MgFe₂O₄ (I4₁/amd, No. 141), (100) biaxial strain, ε = +2.4%
functional: SevenNet-0 (machine-learned potential)
remark: doubtful
E_strain: 10.30 meV per atom
avg. in-plane stress (+ = tension): 6.237 GPa

Bi₂Se₃O₁₀ (C2/c, No. 15)
functional: PBE
volume: 16 Å³/atom
experiment: volume 14.59 Å³/atom (173 K, diffraction)

Sn₃Pb₄Si₃ (Cm, No. 8)
functional: LDA
N(E) within ~0.2 eV of EF: 0.151 states/eV per atom

Ta₂O₅ (I4/mmm, No. 139), pressure: 1.5 GPa
functional: PET-OMAD-S (machine-learned potential)
volume: 19 Å³/atom
experiment: Ta2O5 (Pmmm) at ambient pressure: volume 12.73 Å³/atom (diffraction)

CrVO₄ (Cmmm, No. 65)
functional: PBEsol
total magnetic moment per atom: 0.5 Bohr magnetons per atom

K₂AgAsI₆ (Fm3̄m, No. 225), pressure: 2 GPa
functional: MACE-MPA-0 (machine-learned potential)
volume: 37 Å³/atom

tetragonal SrRuO₃ (I4/mcm, No. 140), (001) plane strained biaxially by +1%, remaining dimensions unchanged
functional: MACE-MPA-0 (machine-learned potential)
E_strain: 2.594 meV per atom
avg. in-plane stress (+ = tension): 3.242 GPa

B2 RhAl
functional: r2SCAN
unit-cell edge length a: 2.978 Å
mass density: 8.170 g/cm³
mean nearest-neighbour distance: 2.579 Å
experiment: a = 2.986 Å (CsCl type), density 8.1 g/cm³ (X-ray)